Simulation summary

ZnCo2S4 (space group No. 227) / DFT-r2SCAN / volume 15.7 Å3/atom
Ba3Tm4O9 (space group No. 155) / DFT-r2SCAN / volume 16.3 Å3/atom [expt.: Ba3Tm4O9 (R3): volume 16.51 Å³/atom (diffraction)]
(010)-oriented Cu2HgSiTe3S surface (space group No. 8) / r²SCAN+rVV10 / E_surf 0.57 J/m2
half-Heusler TaRhSn / Boltzmann equation in r²SCAN / proportion of κL due to wave-like phonon tunnelling at 300 K (Boltzmann equation, r2SCAN) 0.41 % / max-to-min anisotropy ratio of the phonon thermal conductivity at 300 K from r²SCAN BTE calculations 1.00 / lattice thermal conductivity along the least conductive direction at 300 K (BTE, r2SCAN) 19.16 W m-1 K-1 / mean relative phonon linewidth at 300 K (BTE, r2SCAN) 0.56 % / orientation-averaged phonon thermal conductivity at 300 K from r²SCAN Boltzmann transport calculations 19.16 W m-1 K-1
Be2Sn2AsP3 (space group No. 5) / r²SCAN+rVV10 / shear modulus of elasticity 53 GPa / elastic modulus 130 GPa
HoMn2Si2 (space group I4/mmm) / DFT-r2SCAN / bulk modulus K 132 GPa
chalcostibite copper antimony disulphide, gap: HSE06, wavelength: 589, thickness: 500 / r²SCAN+rVV10 with independent particles and HSE06's gap, where absorption reaches 1 per μm (remark: by direct transitions alone, 0.11 eV above the indirect gap) / photon energy at which the absorption coefficient reaches 1 μm⁻¹ 1.73 eV
Ba2NiRuO6 (space group No. 164) / DFT-r2SCAN / enthalpy of formation -2.01 eV atom⁻¹
(310)-oriented Y2Co3Al9 surface (space group No. 63), nonmagnetic calculation / DFT-r2SCAN / work function φ 3.42 eV
PuVSi3 (space group No. 194) / DFT-r2SCAN / volumetric mass density 7.61 g/cm³ / ΔE vs. competing phases 10 meV per atom / cohesive energy per atom 4.96 eV atom⁻¹ / density of states at the Fermi energy 0.36 per eV per atom
TiTaSe (space group No. 129) / vdW-DF-cx / volume 17.9 Å3/atom
(010)-oriented distrontium stannate surface (space group No. 64) / r²SCAN+rVV10 / E_surf 0.96 J/m2